Simulation summary

compound & space group & case & functional & result & experiment \\
\hline
RuPd$_{5}$Ta$_{2}$Si$_{4}$ & I4/mmm, tetragonal & - & HISS & calculated E$_{gap}$ 0.00 eV & - \\
BiIn$_{2}$WO$_{8}$ & Cmmm, orthorhombic & - & DFT-HSE06 & calculated E$_{gap}$ 0.00 eV & - \\
Ge3C & R3m & - & HISS & calculated E$_{gap}$ 0.00 eV & - \\
Hf2N2S & I4/mmm & - & WC & formation energy per atom -1.83 eV/atom & - \\
Pb$_{3}$SeTe$_{2}$ & Immm, orthorhombic & +1% biaxial strain in the (001) plane & DFT (LDA) & V/N 31.6 Å³/atom & - \\
Ga$_{3}$Rh$_{2}$IrSc$_{3}$ & P$\bar{6}$2m, hexagonal & - & PET-OMAD-S (machine-learned potential) & arithmetic mean of the Voigt and Reuss shear moduli 37.73 GPa; VRH Young's modulus 102.8 GPa; elastic tensor component C$_{11}$ 202.6 GPa; elastic tensor component C$_{12}$ 122.0 GPa; elastic tensor component C$_{13}$ 111.8 GPa; elastic tensor component C$_{33}$ 115.3 GPa & - \\
MoHfN$_{2}$ & P$\bar{6}$m2, hexagonal & - & PET-MAD-S 1.6 (machine-learned potential) & V/N 12.6 Å³/atom & - \\
ZnLiRbS$_{2}$ & I$\bar{4}$m2, tetragonal & - & SCAN0 & calculated E$_{gap}$ 4.73 eV & - \\
Pt$_{3}$CoCa$_{2}$ & C2/m, monoclinic & - & DFT-r2SCAN & formation energy per atom -0.82 eV/atom & - \\
alpha-Sr2VO4 & I4/mmm & - & TM & V/N 13.2 Å³/atom & volume 13.22 Å³/atom (diffraction) \\
Al$_{3}$B$_{2}$P$_{4}$Sb & R3m, rhombohedral & - & MACE-MPA-0 (machine-learned potential) & compression modulus 81 GPa & - \\
Cd$_{2}$ZnMn$_{6}$V$_{3}$ & Cmmm, orthorhombic & - & PBEsol+DMFT & calculated E$_{gap}$ 0.00 eV & - \\
AuGaS2 & R-3m & - & DD-r2SCANH & calculated E$_{gap}$ 1.58 eV & - \\
ordered Mg$_{0.8}$Zn$_{0.2}$Se & I$\bar{4}$m2, tetragonal & - & DFT-r2SCAN & lowest zone-centre optic mode frequency (negative when imaginary) 50.15 cm-1; mean high-frequency relative permittivity 4.607; mean long-wavelength refractive index 2.147; Δn (n$_{e}$ − n$_{o}$) -0.025 & - \\
NbNi & P2$_{1}$/m, monoclinic & on the lattice of NiHf & PBEsol+DMFT & maximum PM-phase persistent d-shell moment 0.185 μ_B; largest instantaneous d-shell moment m$_{inst}$ 1.793 μ_B; mass enhancement m*/m 1.270 & - \\
Ta$_{2}$O$_{5}$ & Cmmm, orthorhombic & +1.2% biaxial strain in the (100) plane & DFT-HSE06 & calculated E$_{gap}$ 3.66 eV & unstrained Ta2O5 (phase not stated): band gap 3.9 eV \\